Crystal  Space group  Case  Method  Remark  Result  experimental value
Co(111) surface  Fm3̄m  10.0-Å-thick slab  PW91  doubtful: it includes the strain energy of another functional's geometry  surface energy 2.06 J/m²  Co (Fm-3m): mean surface energy 2.282 J/m² (high temperature, near melting point)
Ga₄TeSe₃  Cm  nanosheet, layer number N = 1  MACE-MPA-0+D3(BJ) (machine-learned potential)  -  cleavage energy 0.32 J/m²  -
tetragonal rutile VO₂(100) surface  -  11.3-Å-thick slab  PBEsol  -  net magnetic moment μ 0.33 μB/atom  -
W₂MoS₄Se₂  -  nanosheet  HSE06@PBE  doubtful  valence band maximum below the vacuum level 6.01 eV  -
InGa3P4  Cm  (010) surface, 7.8 Å film  PBEsol  -  valence band maximum below the vacuum level 5.33 eV  -
GaB₂N₃  Imm2  point defect C_N (3-fold site), 1 out of 15  r2SCAN  -  substitution energy 3.86 eV  -
In₅GaSe₄S₂  Cm  nanosheet, 2L  PBEsol+D3(BJ)  doubtful  valence band maximum below the vacuum level 5.73 eV  -
Hf₂TiSiO₈  I4̄m2  -  PBE  -  volume per atom 11.7 A^3/atom  -
CaCH2O3Cl  C2/m  neutral Li interstitial, 32-atom cell, from the pure elements  PBEsol  -  E_form -0.40 eV  -
BiBr₃  C2/m  -  PET-MAD-S 1.6+D3(BJ) (machine-learned potential)  -  compression modulus 12 GPa  -
GaInO₃(112̄0) surface  R3c  5.3-Å-thick slab  r2SCAN  -  surface energy 1.36 J/m²  -
GeSi₂  C2/m  neutral point defect V_Si (next to 2 Ge and 2 Si), periodic cell with 36 atoms  PBE  doubtful  M_tot per cell 0.400 Bohr magnetons; largest on-site spin moment 0.062 Bohr magnetons  -
Ge4SSe3  Pmc21  sheet, 2 layers  HSE06@PBE  doubtful  electron affinity (EA) 3.32 eV  -
BiSbS3  Cm  sheet, 1 layer  PBE+D3  -  valence band maximum below the vacuum level 6.08 eV  -
TiNbGe₂(010) surface  Cmmm  7.0-Å-thick slab  PBE  -  near-Fermi-level density of states (DOS, window half-width ≈ 0.2 eV) 0.755 states/eV per atom  -
chalcopyrite ZnSiAs₂  -  neutral point defect As_Zn, 32-atom cell, chemical potentials of the pure elements  PBEsol  -  E_form 2.52 eV  -
MgZn₂O₃  P6₃mc  neutral point defect V_Mg, periodic cell with 48 atoms  BLYP  -  calculated widest band gap in the vicinity of the Fermi level 1.551 eV; calculated occupied-unoccupied gap 0.000 eV  MgZn2O3 (alloy, P63mc): band gap 3.99 eV (film, optical transmission)
In2Te3  R-3m  sheet, 1 layer  PBE+D3(BJ)  -  ΔEf -0.15 eV/atom  -
MgCdZnTe₃(101̄0) surface  P6₃mc  11.6-Å-thick slab  MACE-MPA-0+D3(BJ) (machine-learned potential)  -  surface energy 0.34 J/m²  -
PtPd₅Si₃  Amm2  -  PBEsol  -  θD^el 332.9 K  -
K₆NbSbSe₈  R3  -  r2SCAN+rVV10  doubtful: it includes the strain energy of another functional's geometry  energy relative to the composition-weighted average of K₃SbSe₄ and K₃NbSe₄ in their R3c forms -3.470 meV per atom  -
1T-PtS₂  P3̄m1  nanosheet, 2L  PBE  -  calculated Eg (direct) 1.318 eV  -
In₂GaPAs₂  Imm2  -  MACE-MPA-0 (machine-learned potential)  -  Hill-averaged shear modulus GH 25.66 GPa; polycrystalline Young's modulus (Hill) 67.20 GPa; Voigt-Reuss-Hill Poisson ratio ν_VRH 0.309; empirical Vickers hardness estimate 3.875 GPa; speed of sound (longitudinal, polycrystalline) 4.316 km s⁻¹; speed of sound (shear waves, polycrystal) 2.268 km s⁻¹  -
PtPdTe₄  P2₁/c  -  PET-MAD-S 1.6 (machine-learned potential)  -  compression modulus 75 GPa  -
Ba₂SnTiO₆  Fm3̄m  point defect Ta_Sn, 1 out of 4  LDA  doubtful  M_tot per cell 0.332 Bohr magnetons; largest on-site spin moment 0.081 Bohr magnetons  -
Ge3Si  P63mc  neutral Si-on-Ge antisite (next to 1 Ge and 3 Si), 32-atom cell, Ge-rich  PBEsol  doubtful: it includes the strain energy of another functional's geometry  E_form -0.17 eV  -
Mg₄HfTiO₈  C2/m  neutral point defect Hᵢ, periodic cell with 28 atoms  r2SCAN  doubtful  calculated widest band gap in the vicinity of the Fermi level 3.338 eV  -
SiSe2  Ibam  neutral Se vacancy, 48-atom cell  PBE+D3(BJ)  -  average outward displacement of the defect's nearest neighbors -0.047 angstrom; largest host-atom relaxation distance 0.359 angstrom  -
Y₂AlN₃  R3  neutral point defect V_N (next to 1 Al and 3 Y), 24-atom cell, chemical potentials of the pure elements  rSCAN  doubtful: it includes the strain energy of another functional's geometry  E_form 4.43 eV  -
SnSSe  Pm  sheet, 1 layer  HSE06@PBE  -  calculated band gap 1.50 eV  SnSSe (alloy, P-3m1): band gap 1.59 eV (nanostructure, diffuse reflectance)
TiPtNiAl₃(010) surface  Amm2  7.8-Å-thick slab  EAM (force field)  -  surface energy 1.38 J/m²  -
Si₆C₅Ge  P1  neutral point defect V_Si (site 4 of 6), 24-atom cell, chemical potentials of the pure elements  PBE  doubtful: it includes the strain energy of another functional's geometry  E_form 0.35 eV  -